First-principles data

## ordered In₀.₂Ga₀.₈Sb (Imm2, No. 44), cell parameters taken from InAl₄Sb₅
GW (G0W0 from r²SCAN) results
calculated bandgap: 0.60 eV

## GaAlNSb (Pmc2₁, No. 26)
PBEsol results
calculated bandgap: 0.00 eV

## Mn₃WO₆ (R3̄, No. 148), -0.5% [112̄0] uniaxial strain
GW (G0W0 from r²SCAN) results
remark: not the ground state
calculated bandgap: 2.14 eV

## Zr₂FeIn₃ (P6₃/mmc, No. 194)
SOGGA11 results
remark: not the ground state
calculated bandgap: 0.00 eV

## TiSSe₄O₁₂ (P1̄, No. 2)
sX-LDA results
calculated bandgap: 2.67 eV

## MnCo2Ga3 (P4/mmm)
MS1 results
calculated bandgap: 0.00 eV

## Rb2LiCrI6 (P-3m1)
PBEsol+DMFT results
calculated bandgap: 1.52 eV

## ordered PtSe₀.₁₂₅S₀.₈₇₅ (P1, No. 1)
HSE06 results
calculated bandgap: 1.22 eV

## Y₂CoWO₆ (R3̄, No. 148), FM spin arrangement
HSE06 results
calculated bandgap: 1.20 eV

## Sr8Te3SeH8 (C2/m)
DD-r²SCANH results
calculated bandgap: 3.06 eV

## C7H6ClNO4S (P-1), -1.5% uniaxial strain along [001]
LDA results
remark: doubtful: the cell may not be fully relaxed
calculated bandgap: 2.45 eV

## BaMgSeSO₈ (R3, No. 146), P = 2.5 GPa
DD-RSH-CAM results
calculated bandgap: 9.27 eV

## A15 trimolybdenum silicide (Pm3̄n, No. 223), -1.5% equibiaxial strain in (001)
LDA results
calculated bandgap: 0.00 eV
expt.: unstrained Mo3Si (Pm-3n): band gap = 0 eV (a metal, no gap)

## KNbO₃ (potassium niobate) (Pm3̄m, No. 221), -1% [001] uniaxial strain
HSE06 results
calculated bandgap: 2.84 eV

## IrCoPbO₆ (P3̄1m, No. 162)
HSE06 results
calculated bandgap: 0.00 eV

## C₁₀H₈BrN₃O₂ (P2₁/m, No. 11)
r²SCAN+rVV10 results
calculated bandgap: 2.54 eV